HSE06 gives SnGe2N4 [I-42d] a lattice constant a of 6.997 Å and a lattice constant c of 7.069 Å.
PBEsol predicts that a Lu dopant on a Eu site in Au$_5$Eu [#191] (1 of 6 replaced) has a lattice constant a of 5.499 Å, a lattice constant c of 4.637 Å, a mean distance from the doped site to its 18 nearest neighbours of 3.479 Å and a change in volume per atom of -0.550 %.
Experiment gives GaN (F-43m) a = 4.503 Å (zincblende, 300 K). PBEsol gives zinc-blende GaN a lattice constant a of 4.498 Å.
r2SCAN predicts that Ti$_4$MgN$_5$ [#71] has a lattice constant a of 3.001 Å, a lattice constant b of 4.225 Å and a lattice constant c of 15.02 Å.
r2SCAN predicts that a Tl dopant on an Al site (15-fold site) in Al$_2$Fe$_3$Si$_3$ [#2] (1 of 8 replaced) has a lattice constant a of 4.579 Å, a lattice constant b of 6.329 Å, a lattice constant c of 7.489 Å, a mean distance from the doped site to its 15 nearest neighbours of 2.851 Å and a change in volume per atom of 2.425 %.
r2SCAN predicts that a Rh dopant on an Ir site in IrLaCa$_2$Sr [#10] (1 of 6 replaced) has a lattice constant a of 5.508 Å, a lattice constant b of 5.798 Å, a lattice constant c of 5.802 Å, a mean distance from the doped site to its 6 nearest neighbours of 2.863 Å and a change in volume per atom of 0.057 %.
r2SCAN gives ZnNiBe$_6$ [#166] a lattice constant a of 3.677 Å, a lattice constant c of 18.17 Å, a density of 4.171 g/cm³, a mean distance to the nearest neighbour of 2.187 Å and a shortest distance between two atoms of 2.159 Å.
r2SCAN gives ordered Zr$_{0.75}$Ti$_{0.25}$As [#156] a lattice constant a of 3.787 Å, a lattice constant c of 12.68 Å, a density of 6.551 g/cm³, a mean distance to the nearest neighbour of 2.658 Å and a shortest distance between two atoms of 2.550 Å.
HSE06 predicts that LiHSe [#9] has a lattice constant a of 5.869 Å, a lattice constant b of 5.869 Å and a lattice constant c of 6.397 Å.
r2SCAN predicts that ordered Ga$_{0.8}$Al$_{0.2}$Sb [#22] has a lattice constant a of 3.155 Å, a lattice constant b of 7.709 Å and a lattice constant c of 38.60 Å.
PBEsol gives SrCuAl2 [R-3m] a lattice constant a of 4.225 Å and a lattice constant c of 17.35 Å.
r2SCAN predicts that a Cd dopant on a Ga site (site 1 of 3) in Ga$_3$InAs$_3$Sb [#160] (1 of 12 replaced) has a lattice constant a of 4.147 Å, a lattice constant c of 41.66 Å, a mean distance from the doped site to its 4 nearest neighbours of 2.629 Å and a change in volume per atom of 0.635 %.
PBEsol gives a Bi dopant on a Si site in Hg$_4$SiSe$_6$ [#9] (1 of 4 replaced) a lattice constant a of 12.89 Å, a lattice constant b of 7.547 Å, a lattice constant c of 12.82 Å, a mean distance from the doped site to its 4 nearest neighbours of 2.658 Å and a change in volume per atom of 2.522 %.
PBEsol gives In$_6$As$_5$Sb [#2] a lattice constant a of 4.036 Å, a lattice constant b of 7.006 Å and a lattice constant c of 10.71 Å.
PBEsol predicts that a vanadium dopant on a Ta site in TaTlF$_6$ [#225] (1 of 4 replaced) has a lattice constant a of 9.348 Å, a mean distance from the doped site to its 6 nearest neighbours of 1.786 Å and a change in volume per atom of -1.819 %.
HSE06 gives Se substituting for P (next to 2 Al and 2 B) in AlB2P2As [C2] (1 in 12) a lattice constant a of 10.75 Å, a lattice constant b of 4.895 Å, a lattice constant c of 7.170 Å, a mean distance from the doped site to its 4 nearest neighbours of 2.426 Å and a change in volume per atom of 1.175 %.
r2SCAN gives F substituting for O in K2Pb2O3 [I213] (1 in 12) a lattice constant a of 8.448 Å, a mean distance from the doped site to its 2 nearest neighbours of 2.538 Å and a change in volume per atom of -0.080 %.
HSE06 predicts that a Cu dopant on a Mg site (4-fold site) in Mg$_2$SiO$_4$ [#36] (1 of 20 replaced) has a lattice constant a of 2.756 Å, a lattice constant b of 9.383 Å, a lattice constant c of 9.382 Å, a mean distance from the doped site to its 4 nearest neighbours of 1.971 Å and a change in volume per atom of 0.268 %.
In experiments on SnZnCu2S4 (tetragonal, I-4), the density is 4.61 g/cm³. r2SCAN predicts that wurtzite-stannite SnZnCu$_2$S$_4$ has a lattice constant a of 7.605 Å, a lattice constant b of 6.614 Å, a lattice constant c of 6.304 Å, a density of 4.602 g/cm³, a mean distance to the nearest neighbour of 2.317 Å and a mean distance from Sn to its 4 nearest neighbours of 2.436 Å.
r2SCAN predicts that AlScY$_6$N$_8$ [#166] has a lattice constant a of 3.370 Å and a lattice constant c of 65.58 Å.
HSE06 gives NbRb$_3$Se$_2$Te$_2$ [#42] a lattice constant a of 11.13 Å, a lattice constant b of 13.24 Å, a lattice constant c of 8.942 Å, a density of 3.844 g/cm³, a mean distance to the nearest neighbour of 2.859 Å and a mean distance from Se to its nearest neighbour of 2.368 Å.
r2SCAN predicts that a Ge dopant on an Al site in AlV$_7$ [#166] (1 of 4 replaced) has a lattice constant a of 8.494 Å, a lattice constant c of 10.35 Å, a mean distance from the doped site to its 14 nearest neighbours of 2.795 Å and a change in volume per atom of -0.259 %.
HSE06 gives SnCsSb [#186] a lattice constant a of 4.485 Å, a lattice constant c of 14.33 Å, a density of 4.967 g/cm³, a mean distance to the nearest neighbour of 3.224 Å and a shortest distance between two atoms of 2.932 Å.
Experiment gives GdSi (Pnma) a = 7.973, b = 3.858, c = 5.753 Å (diffraction, on the paper's own axes) and a density of 6.976 g/cm³ (X-ray). PBEsol gives GdSi [Pnma] a lattice constant a of 7.891 Å, a lattice constant b of 3.834 Å, a lattice constant c of 5.692 Å, a density of 7.147 g/cm³, a mean distance to the nearest neighbour of 2.708 Å and a shortest distance between two atoms of 2.463 Å.